Formula & Symmetry & System & Method & Calculated E$_g$ [eV] & experiment \\
\hline
Li$_7$SbS$_2$ & Imm2 & - & HSE06 & 1.65 & - \\
SnInBSe$_5$ & C2/m & - & r2SCAN+rVV10 & 0.60 & - \\
NiRhSe4 & P2/m & - & r²SCAN & 0.00 & - \\
LiBO2 & I-42d & - & GW (G0W0@r2SCAN) & 10.83 & LiBO2 (P21/c): optical gap = 7.56 eV (vacuum-UV transmission cutoff) \\
BiMnF6 & P42/m & - & r2SCAN+U+rVV10 & 1.76 & - \\
Al$_6$Mn$_4$CaSi$_2$ & Immm & - & r²SCAN & 0.00 & - \\
Mo$_2$Sc$_3$LuN$_6$ & C222 & - & HSE06 & 1.11 & - \\
V$_2$Ba$_3$O$_7$ & P2$_1$/c & - & r²SCAN & 0.49 & - \\
IrSnNa$_2$O$_6$ & P2$_1$/c & - & HSE06 & 1.47 & - \\
SiBPO6 & Fdd2 & - & r2SCAN0 & 9.45 & - \\
PtBi$_2$O$_6$ & Pna2$_1$ & - & r2SCAN+rVV10 & 0.64 & - \\
Co$_2$NaO$_4$ & I4$_1$/amd & - & r2SCAN+U & 1.46 & - \\
Sr2Sb2Te3 & R-3m & - & HSE06 with spin-orbit coupling & 0.48 & - \\
Nb$_2$GaAgS$_5$ & Pmn2$_1$ & - & r2SCAN+rVV10 & 0.07 & - \\
Cu5FeSc6O13 & P-6m2 & - & HSE06 & 2.10 & - \\
NaCuO2 & Fd-3m & - & HSE06 & 1.80 & - \\
palmierite-type Sr$_3$P$_2$O$_8$ & - & - & HSE06 & 7.44 & - \\
Si3B2N6 & R-3c & - & HSE06 & 2.73 & - \\
TiHfC & P4/mmm & - & r²SCAN & 0.00 & - \\
Be$_2$SiON$_2$ & Cmc2$_1$ & - & HSE06 & 7.03 & - \\
InAgS$_2$ & P3m1 & - & r²SCAN & 1.20 & InAgS2 (phase not stated): band gap = 1.87 eV (approximate) \\
CrBaO$_3$ & P4/mbm & - & HSE06 & 1.99 & - \\
NiMn$_2$Y$_2$ & Cmce & - & r²SCAN & 0.00 & - \\
LiCa2CuSeS2 & R3m & - & HSE06 & 2.98 & - \\
Zn$_4$BaO$_5$ & Pmn2$_1$ & - & r²SCAN & 1.47 & - \\
AlBO$_3$ & I-4m2 & - & DD-r2SCANH & 9.91 & - \\
NiCu2 & Immm & - & r²SCAN & 0.00 & - \\
Ir$_3$B & R-3c & - & r²SCAN & 0.00 & - \\
LiK$_2$CsGe$_2$Si$_2$ & Cmcm & - & HSE06 & 1.76 & - \\
AgCuZr2N2S2 & Pm & - & HSE06 & 2.19 & - \\
Ti$_2$Y$_2$O$_7$ & P2$_1$ & - & HSE06 & 4.73 & - \\
V2O5 & P21/m & no spin & r2SCAN+rVV10 & 1.77 & V2O5 (Pmmn): band gap = 2.06 eV (powder, diffuse reflectance) \\